With rSCAN, we obtain for MgSc2O4 (I4/mmm) (remark: doubtful: it includes the strain energy of another functional's geometry) a ΔEf of -3.19 eV/atom.

Calculations on hexagonal Ga2Ca (P6/mmm, No. 191) (P-3m1 starting geometry) with PBEsol yield a ΔEf of -0.51 eV/atom. In experiments on Ga2Ca (P63/mmc), the formation enthalpy is -116 kJ/mol (give or take 0.05, at 298 K, by liquid-gallium solution calorimetry).

With r2SCAN, we obtain for monoclinic NiPdPt2Si4 (Pm, No. 6) (remark: doubtful: it includes the strain energy of another functional's geometry) a ΔEf of -0.59 eV/atom.

With PBEsol, we obtain for rhombohedral B2NP (R3m, No. 160) a ΔEf of -0.35 eV/atom.

Calculations on trigonal CdPbTe2 (P3m1, No. 156) with PBE (remark: doubtful: it includes the strain energy of another functional's geometry) yield a ΔEf of -0.32 eV/atom.

With PBE, we obtain for tetragonal CdNiMn2 (P4/mmm, No. 123) a ΔEf of 0.12 eV/atom.

With PET-MAD-S 1.6 (machine-learned potential), we obtain for orthorhombic Al3PAs2 (Imm2, No. 44) a ΔEf of -0.65 eV/atom.

With revPBE, we obtain for cubic Co4MoTi (F-43m, No. 216) a ΔEf of -0.07 eV/atom.

Calculations on Lu4C2TeSe (R3m) with PBEsol yield a ΔEf of -0.50 eV/atom.

With SevenNet-l3i5 (machine-learned potential), we obtain for Cs2PbCdCl6 (P4/mmm) a ΔEf of -1.53 eV/atom.

With r2SCAN, we obtain for Ti6C5N (C2/m) a ΔEf of -1.22 eV/atom.

Calculations on AlBP2 (P3m1) with PBEsol yield a ΔEf of -0.20 eV/atom.

Calculations on SrO (P63/mmc) (started as P63/mmc) with MACE-MPA-0 (machine-learned potential) yield a ΔEf of -2.81 eV/atom. As measured, SrO (Fm-3m) has a formation enthalpy of -138.64 kcal/mol.

Calculations on hexagonal WZrSi (P-62m, No. 189) with MACE-MPA-0 (machine-learned potential) yield a ΔEf of -0.60 eV/atom.

Calculations on monoclinic Al3Ga4ScN8 (Pm, No. 6) with PBEsol yield a ΔEf of -1.06 eV/atom.

With PBEsol+D3(BJ), we obtain for Cd3Pb3Se2Te4 (P3m1) (remark: doubtful: it includes the strain energy of another functional's geometry) a ΔEf of -0.12 eV/atom.

With r2SCAN, we obtain for tetragonal Li6GeWS8 (P-42m, No. 111) a ΔEf of -1.03 eV/atom.

Calculations on triclinic GeSiN2O (P1, No. 1) (P1 configuration, 52% heteroatomic pairs) with PBE yield a ΔEf of -1.05 eV/atom.

With r2SCAN, we obtain for tetragonal Zn2SrGe2 (I4/mmm, No. 139) a ΔEf of -0.42 eV/atom.

Calculations on MgCd2ZnS4 (P3m1) with PET-MAD-S 1.6 (machine-learned potential) yield a ΔEf of -1.07 eV/atom.

With BLYP, we obtain for CoNi2B3 (C2/m) a ΔEf of -0.19 eV/atom.

Calculations on orthorhombic ZnCu3F8 (Cmmm, No. 65) with PBE (remark: doubtful: it includes the strain energy of another functional's geometry) yield a ΔEf of -1.69 eV/atom.

Calculations on monoclinic Mo4SeTe7 (Pm, No. 6) with LDA (remark: doubtful: it includes the strain energy of another functional's geometry) yield a ΔEf of -0.31 eV/atom.

Calculations on orthorhombic CoPrB3C (Pbam, No. 55) with PBE yield a ΔEf of -0.26 eV/atom.

Calculations on monoclinic Ni3RuGeSi3 (Pm, No. 6) with LAK (remark: doubtful: it includes the strain energy of another functional's geometry) yield a ΔEf of -0.35 eV/atom.

With PBE+D2, we obtain for AgPO3 (R3m) (remark: doubtful: it includes the strain energy of another functional's geometry) a ΔEf of -1.24 eV/atom.

With PBE, we obtain for Dy2Co3Ge5 (C2/c) a ΔEf of -0.58 eV/atom.

Calculations on fluorite-type SiO2 (Fm-3m, No. 225) with r2SCAN (remark: doubtful: it includes the strain energy of another functional's geometry) yield a ΔEf of -1.61 eV/atom. Experimentally, SiO2 (α-quartz) has a formation enthalpy of -910.7 kJ/mol (298 K, assessed for consistency with phase equilibria).

With PBE, we obtain for orthorhombic Al2GaSc2Sb5 (Imm2, No. 44) (remark: doubtful: it includes the strain energy of another functional's geometry) a ΔEf of -0.25 eV/atom.

Calculations on LaIn3 (Pm-3m) with vdW-DF-cx yield a ΔEf of -0.50 eV/atom. When it is measured, the formation enthalpy is -209 kJ/mol (AuCu3 type, 298 K, calorimetry).

Calculations on trigonal CoMo2MnGe2 (P3m1, No. 156) with PBEsol yield a ΔEf of -0.06 eV/atom.

Calculations on cubic Ni2CoPd (F-43m, No. 216) with AM05 yield a ΔEf of 0.17 eV/atom.